With GGA-PBEsol, we obtain for the (110) surface of TiMoNi4 in C2/m (5.0 Å film) a DOS within ~0.2 eV of EF of 1.251 states/eV per atom. With PBE+D3(BJ), we obtain for an isolated sheet of tetragonal Bi2OS2 in P4/nmm, tetragonal (2 layers) (remark: doubtful: the k-points may have missed a band edge, or a crossing of bands) a theoretical VBM–CBM gap of 0.72 eV. When Bi2OS2 (P4/nmm) is measured, the optical gap is 0.99 eV (from a Tauc plot that assumes a direct transition, at an unstated temperature, by diffuse reflectance, on a powder). With rev-vdW-DF2, we obtain for the orthorhombic ordered W0.5Mo0.5N(100) surface in Imm2, orthorhombic (5.7 Å film) a WF of 4.67 eV. With GGA-PBE, we obtain for v_Ga⁰ (site 2 of 2) in monoclinic ordered In0.5Al0.5GaO3 in Cm, monoclinic (30-atom cell) a total spin moment ms of the cell of 2.999 Bohr magnetons and a largest single-site spin moment (m_max) of 0.542 Bohr magnetons. With r²SCAN, we obtain for the tetragonal ZrTi3VN5(110) surface in I4mm, tetragonal (4.3 Å film) a theoretical VBM–CBM gap of 0.00 eV. Calculations on an isolated sheet of orthorhombic thallous iodide (2 layers) with rev-vdW-DF2 yield a theoretical VBM–CBM gap of 2.29 eV. Experiment gives bulk TlI (Cmcm) a band gap of 2.87 eV (single crystal, 2 K, polarised reflectance). With DFT-LDA, we obtain for cubic ZrO2 in Fm-3m a Voigt–Reuss–Hill shear modulus of 120.2 GPa, a Hill Young's modulus EH of 314.4 GPa, a ν (Hill average) of 0.308, a longitudinal wave velocity of the polycrystalline aggregate of 8.197 km s⁻¹, a transverse elastic wave velocity in the polycrystal of 4.315 km s⁻¹ and a Debye temperature from elastic constants of 654.6 K. Experimentally, it has a Young's modulus of 210 GPa (cubic) and a Poisson's ratio of 0.31 (cubic, 298 K). Experimentally, ZrO2 (phase not stated) has a shear modulus of 95 GPa (ceramic, 298 K, dense, CaO-stabilised), a longitudinal speed of sound of 7020 m/s, or 7.02 km/s (ceramic, sample density 5.70 g/cm3) and a transverse speed of sound of 3660 m/s (ceramic, sample density 5.70 g/cm3). Calculations on Cl_S (4-fold site) in monoclinic In2V2O3S3 in C2, monoclinic (16.7% Cl) with GGA-PBE yield a DOS within ~0.4 eV of EF of 0.416 states/eV per atom, a spin polarization near the Fermi level of 69.31 %, a total spin moment ms of the cell of 8.326 Bohr magnetons and a largest single-site spin moment (m_max) of 1.485 Bohr magnetons. Calculations on tetragonal HfWO4 in P4/mmm, tetragonal with GGA-PBE yield a DOS within ~0.2 eV of EF of 0.706 states/eV per atom. Calculations on the (100) surface of FeCoB2 in Pmn21 (7.5 Å film) with PET-OMat-S (machine-learned potential) yield an E_surf of 2.98 J/m^2. With r²SCAN, we obtain for the magnesium monoxide(001) surface (6.3 Å film) an average nearest-neighbor distance ⟨dNN⟩ of 2.088 Å, a film thickness (nucleus to nucleus) of 4.243 Å and a shortest interatomic contact of 2.079 Å. Calculations on monoclinic HfTa2NbC4 in C2/m, monoclinic with r²SCAN yield a DOS within ~0.2 eV of EF of 0.288 states/eV per atom.